Computed values

Compound; Symmetry; Case; Theory; Calculated band-gap energy [eV]; experimental value
CoFCl; P21/m; -; PBEsol+DMFT; 5.32; -
K2TeBr4I2; I4/m; -1.5% (001) biaxial strain; r2SCAN meta-GGA; 2.02; -
Mo2GaC MAX phase; P63/mmc; +2% biaxial strain in the (0001) plane; LDA (VWN); 0.00; unstrained Mo2GaC (P63/mmc): band gap 0 eV (a metal, no gap)
BaSbAsO6; P312; at 8 GPa; TPSS; 3.55; -
ordered Ga0.75Al0.25As0.5Sb0.5; R3m; +2% [1-100] uniaxial strain, lateral dimensions fixed; DFT (PBEsol); 0.00; -
AuLaN; P4/nmm; -; TPSS; 0.00; -
ζ′-SnAu5; -; under 20 GPa pressure; HISS; 0.00; SnAu5 (R32) at ambient pressure: band gap 0 eV (a metal, no gap)
alpha-tin monosulfide; Pnma; ε_[010] = -2.25%, uniaxial; DFT (PBEsol); 0.37; unstrained SnS (orthorhombic, Pnma): band gap 1.09 eV (300 K, direct)
ordered Cd0.25Zn0.75O; P-43m; -; r2SCANh; 1.58; Cd0.25Zn0.75O (alloy, P63mc): band gap 2.46 eV (film, near-band-edge luminescence)
In2LaCsI6; R3; +1.6% (0001) biaxial strain; r2SCAN+D3(BJ); 2.53; -
ordered Ti4FeZn0.5Cd0.5; I4/mmm; -; HISS; 0.00; -
PtZr2S6; P-3m1; +3% [1-100] uniaxial strain, lateral dimensions fixed; MN15; 2.88; -